First-principles data

Compound  Symmetry  observed  Functional  Mean atomic volume [Å^3/atom]
YbMg2  P63/mmc  volume 28.33 Å³/atom (diffraction)  r2SCAN  26.8